Simulation summary

crystal, space group, system, functional, result, observed
RuCo2NiSi8, P4/mmm, -, SCAN, average DOS within approximately ±0.4 eV of the Fermi level 0.312 states/eV per atom, -
cubic TiPbO3, "Pm-3m, no. 221", -, WC, cell volume per atom 12.1 Å³/atom, "TiPbO3 (P4mm): volume = 12.68 Å³/atom (298 K, diffraction)"
In2TeS, "Fmmm, no. 69", -, r2SCAN, cell volume per atom 30.2 Å³/atom, -
YAgCs2Br6, "P4/mmm, no. 123", "P4/mmm-ordered, unlike-pair fraction 67%", r2SCAN, cell volume per atom 36.1 Å³/atom, -
PbSnSeTe, P4/mmm, "+3% biaxial strain in the (001) plane, other dimensions held", PBE, average nearest-neighbor distance 3.151 Å; distance from tellurium to the closest atom in its first coordination shell 3.151 Å; longest Te–X distance (X = first-shell neighbor) 3.264 Å, -
GaTe, -, sheet, RPBE+D3+SOC, CBM depth below vacuum 3.59 eV, -
3R-WS2, "R3m, no. 160", -, PBE+D3(BJ), average electron effective mass 0.53 m0, -
Al9WTi2, "P4/mmm, no. 123", -2.4% [001] uniaxial strain, EAM (force field), cell volume per atom 16.8 Å³/atom, -
Li4Cl3Br, C2/m, +2.4% biaxial strain in the (010) plane, PBEsol, energy relative to the unstrained structure 3.790 meV atom⁻¹; average in-plane stress (tensile positive) 1.560 GPa, -
GeSnSe4, -, "2D slab, constrained to the ZrSnSe4 lattice", LDA, CBM depth below vacuum 5.96 eV, -
51R-SiC, R3m, +1.6% biaxial strain in the (0001) plane, PBE, length of lattice vector a 3.144 Å; c 128.7 Å; volumetric mass density 3.082 g cm⁻³; average nearest-neighbor distance 1.903 Å; distance from silicon to the closest atom in its first coordination shell 1.900 Å; longest Si–X distance (X = first-shell neighbor) 1.920 Å, "unstrained SiC (51R, R3m): a = 3.073, c = 128.17 Å, density = 3.218 g/cm³ (300 K)"
Ru6MoTi, "P-6m2, no. 187", -, SCAN, calculated bandgap 0.00 eV, -